Task: estimate the r²SCAN's bands fitted to HSE06's (with spin-orbit coupling) result for BiRuTe (P2₁/c, No. 14).
Answer: HSE06 band gap of the underlying bands, including spin–orbit coupling 0.77 eV

Q: What does DFT-r2SCAN give for Co₈Fe (I4/mmm, No. 139)?
A: The largest atomic magnetic moment is 2.95 μB, the net magnetization is 2.07 T, the modulus of the electron spin polarization P(E_F) is 60 % and the ferromagnetic stabilization energy relative to the lowest competing magnetic order is 175 meV per magnetic atom.

Q: What does perturbation theory (r²SCAN) give for Ga4Se3 (Pnnm)?
A: The AMSET input high-frequency relative permittivity is 11.8.

Task: estimate the DFT-r2SCAN result for rock-salt TaC (Fm-3m).
Answer: shear modulus G 232 GPa and Young's modulus E 567 GPa
In experiments on it, the shear modulus is 221 GPa and the Young's modulus is 560 GPa.

Q: What does DFT-PBEsol give for AgGaSTe (Cc, No. 9) (temperature: 300)?
A: The maximum directional κ_lat at T = 300 K from the phonon BTE with PBEsol force constants is 1.56 W m⁻¹ K⁻¹, the average lattice thermal conductivity of the isotopically pure crystal at 300 K (BTE, PBEsol) is 1.35 W m⁻¹ K⁻¹, the proportion of heat-carrying phonon scattering caused by 4-phonon interactions at 300 K (Peierls-Boltzmann equation, DFT-PBEsol) is 21.9 %, the Λ_50 (PBEsol phonon BTE, 300 K) is 38.3 nm, the κ_lat (a axis, 300 K, PBEsol BTE) is 1.32 W m⁻¹ K⁻¹ and the κ_ph,b (300 K, PBEsol BTE) is 1.26 W m⁻¹ K⁻¹.

Q: What does DFT-r2SCAN give for PdCd2In (F-43m)?
A: The spin polarization of the current (negative for minority spin) is 0.00 %, the minimum directional plasma frequency is 7.47 eV, the ω_p (maximum over directions) is 7.47 eV, the ρλ is 12.0 10⁻¹⁶ Ω m², the ρ_0λ along the optimal transport axis is 12.0 10⁻¹⁶ Ω m² and the resistivity times electron mean free path along the axis where the product is largest is 12.0 10⁻¹⁶ Ω m².

Q: What does DFT (LDA) give for the (131) surface of B₃Cr₂ (Cmcm, No. 63) (no spin)?
A: The WF is 5.33 eV.

Q: What does r²SCANh give for CaGa₂Mg₂N₄ (Cm, No. 8)?
A: The optical permittivity ε_opt is 5.14, the lowest Γ-point optical vibrational wavenumber is 114 1/cm and the top of the phonon spectrum at Γ with the LO–TO correction applied is 775 1/cm.

Task: estimate the r²SCAN+rVV10 result for LaGaBiSb (C2221).
Answer: magnetic moment per atom 0.00 μ_B/atom

Q: What does DFT-r2SCAN give for the (103) surface of CdHf₂ (I4/mmm, No. 139)?
A: The surface energy σ is 1.66 J m⁻².

Q: What does DFT-r2SCAN give for LaNiP (P63/mmc)?
A: The calculated density is 6.60 g/cm3, the decomposition energy ΔE_d (compound minus competing phases) is 11 meV per atom, the E_coh is 5.25 eV/atom and the N(E_F) is 0.51 per eV per atom.

Q: What does linear response in r²SCAN give for CHf₂Sn MAX phase?
A: The λ_ep is 0.41.

Task: estimate the PBEsol, with the gap widened to HSE06's result for Ba₂OTe (P4/nmm, No. 129).
Answer: ε_∞ (scissor-corrected to the HSE06 gap) 4.8 and static permittivity ε_s (HSE06-corrected band gap) 19.5

Task: estimate the r²SCAN, with independent particles result for Fe3Si (Fm-3m).
Answer: Im(ñ) of the film at 365 nm 2.59 and refractive index n of the film at 365 nm 2.17

Task: estimate the HSEsol result for Cd2ZnSe3 (Imm2).
Answer: V/N 25.9 A^3/atom

Task: estimate the DFT-HSE06 result for AsN₃Sn (P2₁, No. 4).
Answer: lattice thermal conductivity along the a axis at 300 K from the Boltzmann transport equation with HSE06 11.05 W m⁻¹ K⁻¹, HSE06-BTE κ_l ∥ b at 300 K 12.29 W m⁻¹ K⁻¹, lattice thermal conductivity along the c axis at 300 K (BTE, HSE06) 10.08 W m⁻¹ K⁻¹, Λ_50 at 300 K (phonon BTE, HSE06) 141.5 nm, directionally averaged lattice thermal conductivity κ_L of the isotopically pure crystal at 300 K from the HSE06 phonon BTE 11.58 W m⁻¹ K⁻¹ and four-phonon scattering fraction for heat-carrying phonons at 300 K (BTE, HSE06) 13.9 %

Q: What does DFT-HSE06 give for Li₃O₁₆ScTi₅Zn₃ (P2₁, No. 4)?
A: The calculated electronic band gap is 4.83 eV.

Q: What does r²SCAN+U+rVV10 give for Mg₂NiO₆W (R3, No. 146)?
A: The calculated density is 6.22 g/cm3 and the decomposition energy ΔE_d (compound minus competing phases) is 54 meV per atom.

Task: estimate the r²SCAN+U result for La2Cu2O5 (Pbam).
Answer: V/N 12.5 A^3/atom
Experiment gives it a volume of 12.52 Å³/atom (296 K, diffraction).

Task: estimate the Boltzmann equation in r²SCAN+rVV10 result for ZrSe3 (P21/m).
Answer: relative coherence contribution to the lattice thermal conductivity at 300 K (BTE, r2SCAN) 2.01 %, ratio of largest to smallest principal lattice thermal conductivity at 300 K from the phonon Boltzmann equation at the r²SCAN level 8.54, 300 K lattice thermal conductivity (LTC) in the lowest-κ direction from r2SCAN Boltzmann transport calculations 0.93 W m⁻¹ K⁻¹, average frequency-normalised phonon linewidth at 300 K (Boltzmann transport, r2SCAN) 2.16 % and r²SCAN+rVV10 κ_l,avg at T = 300 K 4.5 W m⁻¹ K⁻¹
Experimentally, it has a thermal conductivity of 5.4 W/(m K) (polycrystal, 82% dense, 300 K, PPMS).

Task: estimate the r²SCAN+rVV10 result for ErI₆KNa₂ (C2, No. 5) (remark: without LO-TO splitting).
Answer: maximum zone-center phonon frequency (no LO-TO splitting) 158 1/cm

Task: estimate the HSEsol result for Sr3GeO (Pnma).
Answer: calculated smallest direct gap 0.62 eV, calculated density 4.68 g/cm3 and decomposition energy ΔE_d (compound minus competing phases) -21 meV per atom

Q: What does r²SCAN, for the best-conducting or the mean polarisation give for NaSc2S3 (P-3m1)?
A: The photon energy at which the imaginary part of the interband dielectric function reaches 1 (highest-conductivity polarization or polarization average) is 1.03 eV and the lowest plasmon energy for the electric field along the most conductive direction or averaged over directions is 1.69 eV.

Q: What does rev-vdW-DF2 give for α-CdO₄S?
A: The calculated electronic band gap is 3.16 eV.